Simulation summary

When AlTaO4 (Cmc21) (at the lattice parameters of ScTaO4) is calculated with PW91, the calculated band gap is 3.5 eV. Experimentally, unstrained GaAs (F-43m) has a volume of 22.59 Å³/atom (diffraction). We ran PET-OMAD-S (machine-learned potential) on WZ GaAs (under biaxial strain of -1.5% in the (0001) plane) and found that its volume is 22 Å³ per atom. We ran r2SCAN meta-GGA on SrRuNO2 (P4/mmm) and found that its net magnetic moment is 0.2 μB per atom. We ran DFT (PBEsol) on SnSi7 (P-4m2) and found that its elastic constant C33 is 138.4 GPa, its elastic constant C44 is 63.20 GPa, its Poisson's ratio (Hill average) is 0.241, its Vickers hardness (empirical estimate) is 7.988 GPa, its longitudinal speed of sound in a polycrystal is 7.158 km/s and its transverse speed of sound in a polycrystal is 4.183 km/s.